Computed values

We ran DFT (r2SCAN) on MnGa₄ (#229) and found that its electronic density of states near the Fermi level (within about 0.4 eV) is 0.239 states/eV per atom and its largest local magnetic moment (spin contribution) is 1.809 Bohr magnetons. Measurements on MnGa4 (Im-3m) find an ordered moment of 0.8 μB (for Mn, at 1.5 K, by neutron powder diffraction, on a polycrystal).
When the (001) surface of rock-salt MgS (Fm-3m) (15.5 Å film) is calculated with WC, the computed lowest direct bandgap is 3.083 eV.
When Sb substituting for Se in ScVSe2Te2 (P-6m2) (1 in 8) is calculated with DFT (LDA) (remark: doubtful: it includes the strain energy of another functional's geometry), the ΔE_sub is 1.37 eV.
We ran DFT (PBE) on an O_N center in Ti₃CN₂ (#164) (1 in 8) and found that its ΔE_sub is -1.72 eV.
When ScCu2N2I (P-6m2) is calculated with DFT (PBEsol), the volume per atom is 14.1 Å³ per atom.
We ran DFT (PBE) on a vanadium atom occupying an yttrium lattice site in half-Heusler yttrium platinum antimonide (12.5% V) (remark: doubtful: the moment doesn't fit the electron count, so bands are partly filled on this k-mesh) and found that its net spin magnetisation per cell is 0.662 Bohr magnetons and its largest local magnetic moment (spin contribution) is 0.511 Bohr magnetons.
When the (001) surface of LuNi4P2 (P42/mnm) (3.5 Å film) is calculated with DFT (r2SCAN) (remark: doubtful), the electronic density of states near the Fermi level (within about 0.2 eV) is 0.704 states/eV per atom.
We ran hybrid DFT (HSE06) on a (010) slab of BiSeI (bismuth selenide iodide) (#62) (6.3 Å film) and found that its computed lowest direct bandgap is 2.133 eV. In experiments on BiSeI (Pnma), the smallest direct gap is 1.39 eV (film, room-temperature photoluminescence peak).